DFT results

Calculations on a nanosheet of ordered W₀.₅Mo₀.₅AsI in No. 6 (1 layer) with DFT-LDA (remark: doubtful) yield a work function Φ of 3.4 eV.
With r2SCAN+rVV10, we obtain for pyrite copper disulfide (001) (5.7 Å film) (remark: doubtful: it includes the strain energy of another functional's geometry) a surface energy σ of 0.5 J/m².
With GGA-PBE, we obtain for Li₄PbSe₂I₂ in No. 123 a bulk modulus B_0 of 23 GPa.
With r²SCAN, we obtain for neutral V_{Ge} (site 2 of 2) in ordered Hf₀.₅Zr₀.₅GeO₄ in No. 82 (24-atom cell) a mean radial displacement of the defect's first coordination shell (positive outward) of 0.126 angstrom and a max. displacement of host atoms of 0.135 angstrom.
With optB88-vdW, we obtain for a nanosheet of GeSb₂S₂Te₂ in No. 160 (1 layer) a cleaving energy of 0.7 J/m².
With HSE, we obtain for SrBiO₂Br (100) in No. 63 (11.7 Å film) a theoretical E_g of 2.7 eV.
With r²SCAN, we obtain for ordered SnSi₀.₅Ge₁.₅N₄ in No. 6 (remark: doubtful) a harmonic mean of the directional hole effective masses of 3.413 m0.
Calculations on ordered In₀.₅Sc₀.₅N (010) in No. 33 (10.6 Å film) with GGA-PBEsol yield a surface energy σ of 1.5 J/m².
With BLYP, we obtain for Li2CuVS4 in P-42m (remark: doubtful: the cell and its end members may not have kept one structure) an enthalpy of mixing ΔH_mix from the P4̄3m end members Cu₃VS₄ and Li₃VS₄ of -5.717 meV per atom.
With GGA-PBE, we obtain for a (110)-oriented film of Ni₂AuSn (about 9 Å thick, with Bi for the outermost Sn) a work function Φ of 4.4 eV.
Calculations on cubic BaSnO3 in Pm-3m with MACE-MPA-0+D3(BJ) (machine-learned potential) yield a bulk modulus B_0 of 140 GPa. As measured, it has a bulk modulus of 176 GPa (cubic perovskite, powder, 300 K, high-pressure synchrotron x-ray diffraction).
Calculations on Si₆Sn₃Ge₂C in No. 143 with GGA-PBEsol (remark: doubtful) yield a VRH shear modulus G of 49.33 GPa, an E_VRH of 122.8 GPa, a Hill-averaged Poisson ratio of 0.245, a longitudinal sound velocity v_l (polycrystalline) of 5.755 km s⁻¹, a transverse wave speed c_T in a polycrystalline solid of 3.344 km s⁻¹ and a Debye temperature derived from elastic moduli of 397.9 K.
Calculations on Ta₂NbCN₂ in No. 1 with r²SCAN yield a density of states within about 0.4 eV of the Fermi energy of 0.211 states/eV per atom.
With PET-OMAD-S (machine-learned potential), we obtain for neutral V_{In} (site 3 of 4) in In₄GaAlAs₆ in No. 1 (24-atom cell, from the pure elements) a defect formation energy of 3.1 eV.
Calculations on Tl2BiAsCl8 in Immm with HSEsol yield a theoretical E_g of 1.8 eV.
Calculations on the (001) face of stolzite (lead tungstate) (12.3 Å film) with GGA-PBE yield a mean distance to the closest neighbouring atom of 1.923 angstrom, a film thickness (nucleus to nucleus) of 10.97 angstrom and a shortest interatomic distance of 1.762 angstrom.